Computed values

[DSH] Ba2AlTaO6 [Fm-3m], at 4 GPa: theoretical minimum direct energy gap = 6.425 eV
[r²SCAN+D3(BJ)-ATM] MgZn5S2Se4 [Cm, monoclinic], -1.5% uniaxial strain along [001]: theoretical minimum direct energy gap = 2.227 eV
[r2SCAN] MgSc2ZrO [P4/mmm, tetragonal] (remark: without LO-TO splitting): ω_max(Γ) = 454 1/cm
[MACE-MPA-0 (machine-learned potential)] Ba3Ga2O6 [I4/mmm, tetragonal]: lowest ω_opt(Γ) (< 0 if imaginary) = 63.24 1/cm
[WC] CaPdAs2O6 [R3, rhombohedral]: ΔH_f = -1.24 eV atom⁻¹
[LDA] In3GaP3As [Amm2]: volume = 24.2 A^3/atom
[HISS] MoIrGe [Imma, orthorhombic]: theoretical bandgap energy = 0.00 eV
[HSE06] Na4RaP2 [R-3m, rhombohedral], -3% uniaxial strain along [1-100], other dimensions held: theoretical minimum direct energy gap = 1.376 eV, strain-induced change in total energy = 5.251 meV atom⁻¹, tension-positive uniaxial stress = -2.224 GPa
[PBEsol] Hf2PdPt3 [P4mm] (remark: without LO-TO splitting): ω_max(Γ) = 176 1/cm
[r²SCAN+SOC] Pd5Ge [R32, rhombohedral]: volume = 14.8 A^3/atom
[PBEsol] Y4AgAu3Te2 [Imm2]: volume = 25.7 A^3/atom
[B1WC] ordered Sn0.125Si0.875 [Pmm2, orthorhombic]: theoretical minimum direct energy gap = 1.107 eV
[PET-MAD-S 1.6 (machine-learned potential)] Th4N4BrF3 [I4mm, tetragonal] (remark: without LO-TO splitting): ω_max(Γ) = 701 1/cm
[LDA] elpasolite Rb2KGaF6: theoretical bandgap energy = 5.71 eV
[v2-sregTM] CaFeO3 [Pm-3m], on the lattice of BaFeO3: density of electronic states g(E) within roughly 0.2 eV on either side of the Fermi level = 0.231 states/eV per atom, DOS spin polarization near E_F = -12.96 %, max. atomic spin moment m_s = 3.135 Bohr magnetons; vs lab value: CaFeO3 (Pnma): ordered moment 3.5 μB (for Fe, the larger of two Fe moments, in a spiral model, at 15 K, by neutron diffraction, on a powder)
[LDA] Be3MgCd2Se6 [C2, monoclinic]: mixing energy relative to BeMgSe2 and BeCdSe2 in the P-4m2 structure = -2.009 meV atom⁻¹